Simulation summary

crystal & symmetry & system & method & atomic volume [Å³ per atom] & experimental value \\
\hline
BaSnZr2O6 & Amm2 & - & DFT (PBE) & 15.1 & - \\
ordered Mo3Ga0.5Al0.5 & Pm-3 & - & MACE-MPA-0 (machine-learned potential) & 15.4 & - \\
MnFeGa2F10 & C2/m & +1.5% biaxial strain in the (001) plane & DFT (PBE) & 13.6 & - \\
In2AlGaSe6 & Cm & - & MACE-MPA-0+D3(BJ) (machine-learned potential) & 24.3 & - \\
ordered Ga0.75Al0.25Sb & R3m & +2% uniaxial strain along [0001] & PET-OMat-S (machine-learned potential) & 30.5 & - \\
InGa3SeS3 & P3m1 & -0.8% biaxial strain in the (0001) plane & PBE+D3(BJ) & 23.1 & - \\
ordered Si1.5Ge0.5Ta & F222 & - & r2SCAN meta-GGA & 16.3 & - \\
Ag4Rh2HgSi & R3m & - & PET-OMAD-S (machine-learned potential) & 15.6 & - \\
NaRuO2 & R-3m & -1.5% uniaxial strain along [0001] & PET-OMat-S+D3(BJ) (machine-learned potential) & 10.7 & unstrained NaRuO2 (R-3m): volume 10.84 Å³/atom (diffraction) \\
ε-tricopper antimonide & Pmmn & - & DFT (PBEsol) & 14.4 & - \\
Li2AgSn & Fm-3m & - & PET-OMat-S (machine-learned potential) & 17.4 & volume 17.68 Å³/atom (diffraction) \\
InTaSe4 & P-6m2 & - & r²SCAN+D3(BJ) & 23.9 & - \\
HfZrAlN3 & P3m1 & - & SevenNet-l3i5 (machine-learned potential) & 10.9 & - \\
TaNbO5 & C2/m & at 3 GPa & CHGNet 0.3.0 (machine-learned potential) & 14.1 & - \\
SmCr4Al8 & I4/mmm & - & DFT (PBE) & 15.7 & - \\
GeSiO4 & Cmmm & - & SevenNet-l3i5+D3(BJ) (machine-learned potential) & 8.6 & - \\
La3TiO6 & P-62m & - & SevenNet-l3i5 (machine-learned potential) & 20.5 & - \\
LiFeSi2O6 & C2/c & - & PBE+U & 10.8 & volume 10.42 Å³/atom (298 K, diffraction) \\
Ir11Ni & P-6m2 & - & PET-OMat-S (machine-learned potential) & 14.3 & - \\
ordered Ta0.25Nb0.75Se2 & P2/m & +0.5% biaxial strain in the (100) plane & SevenNet-l3i5 (machine-learned potential) & 22.6 & - \\
Ba2TiSnO6 & P4/mmm & - & PET-OMat-S (machine-learned potential) & 13.9 & - \\
HfZrMo2N4 & Pmm2 & Pmm2 order with 46% unlike pairs & PET-OMat-S (machine-learned potential) & 10.8 & - \\
Ni2Pt2GeSi3 & Pm & -1.6% uniaxial strain along [010] & MACE-MPA-0 (machine-learned potential) & 14.2 & - \\
SnSi3O8 & P1 & - & MACE-MPA-0 (machine-learned potential) & 19.2 & - \\
Li2Ag3In3 & Cm & -1.5% biaxial strain in the (001) plane & PBE+D3(BJ) & 17.9 & - \\
hexagonal close-packed titanium & - & - & EAM (force field) & 17.9 & volume 17.64 Å³/atom (diffraction) \\
ZnHgI4 & P-4m2 & -2.4% biaxial strain in the (001) plane & PET-OMat-S+D3(BJ) (machine-learned potential) & 37.1 & - \\
ordered SnS1.75Se0.25 & Cm & - & PET-OMat-S+D3(BJ) (machine-learned potential) & 23.1 & - \\
ZrGeSi2O8 & P3m1 & - & MACE-MPA-0 (machine-learned potential) & 21.2 & - \\
L10 iron palladium & P4/mmm & - & RPBE & 14.2 & - \\
ordered Ge0.2Si0.8C & R3m & at 1 GPa & rev-vdW-DF2 & 11.6 & - \\
Sr2ZrNbO6 & P4/mmm & - & AM05 & 13.6 & - \\